{"formula": "CuZnMoO5", "sg": "No. 12", "xc": "r2SCAN+U", "shear modulus [GPa]": 24, "Young's modulus [GPa]": 62}
{"formula": "IrIn5", "sg": "No. 140", "xc": "r2SCAN", "shear modulus [GPa]": 28, "Young's modulus [GPa]": 75}
{"formula": "NbNiP", "sg": "No. 62", "xc": "r2SCAN+rVV10", "shear modulus [GPa]": 108, "Young's modulus [GPa]": 282}
{"formula": "TiNi2Cu", "sg": "No. 59", "xc": "r2SCAN", "shear modulus [GPa]": 72, "Young's modulus [GPa]": 192}
{"formula": "TaNb4C5", "sg": "No. 71", "xc": "r2SCAN", "shear modulus [GPa]": 217, "Young's modulus [GPa]": 530}
{"formula": "α-quartz SiO2", "sg": "P3221", "xc": "r2SCAN+rVV10", "shear modulus [GPa]": 45, "Young's modulus [GPa]": 100, "observed": "shear modulus = 44.3 GPa (295 K, Voigt-Reuss-Hill average of measured elastic constants), Young's modulus = 95.6 GPa (single crystal, Hill average of measured single-crystal constants)"}
{"formula": "TiFe4Ni15", "sg": "P4/mmm", "xc": "r2SCAN", "shear modulus [GPa]": 106, "Young's modulus [GPa]": 273}
{"formula": "β-calcium pentafluoroaluminate", "xc": "r2SCAN", "shear modulus [GPa]": 36, "Young's modulus [GPa]": 93}
{"formula": "BaLa4Cu4FeO13", "sg": "No. 83", "xc": "r2SCAN", "shear modulus [GPa]": 69, "Young's modulus [GPa]": 178}
{"formula": "α-Sr2CrO4", "xc": "r2SCAN", "shear modulus [GPa]": 84, "Young's modulus [GPa]": 212}
{"formula": "Ag2ZnSnTe3Se", "sg": "Cm", "xc": "r2SCAN+rVV10", "shear modulus [GPa]": 14, "Young's modulus [GPa]": 39}
{"formula": "WSi", "sg": "No. 129", "xc": "r2SCAN", "shear modulus [GPa]": 182, "Young's modulus [GPa]": 442}
{"formula": "Bi2TeS2", "sg": "No. 62", "xc": "r2SCAN+rVV10", "shear modulus [GPa]": 11, "Young's modulus [GPa]": 29}
{"formula": "CrAl7", "sg": "No. 225", "xc": "r2SCAN", "shear modulus [GPa]": 49, "Young's modulus [GPa]": 126}
{"formula": "Nd3Rh3Si", "sg": "No. 12", "xc": "r2SCAN", "shear modulus [GPa]": 26, "Young's modulus [GPa]": 71}
{"formula": "PrLuO3", "sg": "No. 62", "xc": "r2SCAN+rVV10", "shear modulus [GPa]": 77, "Young's modulus [GPa]": 200}
{"formula": "SrAg2GeS4", "sg": "I222", "xc": "r2SCAN+rVV10", "shear modulus [GPa]": 20, "Young's modulus [GPa]": 53}
{"formula": "Sr3LaNb3O12", "sg": "No. 146", "xc": "r2SCAN", "shear modulus [GPa]": 63, "Young's modulus [GPa]": 162}
{"formula": "Li2HfAs2", "sg": "P-3m1", "xc": "r2SCAN+rVV10", "shear modulus [GPa]": 49, "Young's modulus [GPa]": 118}
{"formula": "Ho3Ni6In2", "sg": "No. 229", "xc": "r2SCAN", "shear modulus [GPa]": 48, "Young's modulus [GPa]": 124}
{"formula": "MgCu4In", "sg": "No. 216", "xc": "r2SCAN", "shear modulus [GPa]": 39, "Young's modulus [GPa]": 104}
{"formula": "α″-Fe8N", "xc": "r2SCAN", "shear modulus [GPa]": 83, "Young's modulus [GPa]": 217}
{"formula": "stannite Cu2ZnGeTe4", "xc": "r2SCAN+rVV10", "shear modulus [GPa]": 26, "Young's modulus [GPa]": 69}
{"formula": "Ti5Re4Cu", "sg": "No. 123", "xc": "r2SCAN", "shear modulus [GPa]": 72, "Young's modulus [GPa]": 193}
{"formula": "Sc2MoGe2", "sg": "No. 127", "case": "spin polarisation off", "xc": "r2SCAN", "shear modulus [GPa]": 80.9, "Young's modulus [GPa]": 200}
{"formula": "Y5Sc4Ga4", "sg": "No. 87", "xc": "r2SCAN", "shear modulus [GPa]": 23, "Young's modulus [GPa]": 60}
{"formula": "Ni3InH", "sg": "No. 221", "xc": "r2SCAN", "shear modulus [GPa]": 80, "Young's modulus [GPa]": 210}
{"formula": "RbCeTe2", "sg": "R-3m", "xc": "r2SCAN+rVV10", "shear modulus [GPa]": 16, "Young's modulus [GPa]": 42}
{"formula": "AgZn2GaS4", "sg": "No. 121", "xc": "r2SCAN+rVV10", "shear modulus [GPa]": 27, "Young's modulus [GPa]": 74}
{"formula": "Sb3O4Cl", "sg": "P2/c", "xc": "r2SCAN+rVV10", "shear modulus [GPa]": 20, "Young's modulus [GPa]": 51}
{"formula": "Hf2ZrSi2", "sg": "No. 127", "xc": "r2SCAN", "shear modulus [GPa]": 99, "Young's modulus [GPa]": 242}
{"formula": "TlBaVO4", "sg": "No. 62", "xc": "r2SCAN", "shear modulus [GPa]": 18, "Young's modulus [GPa]": 49}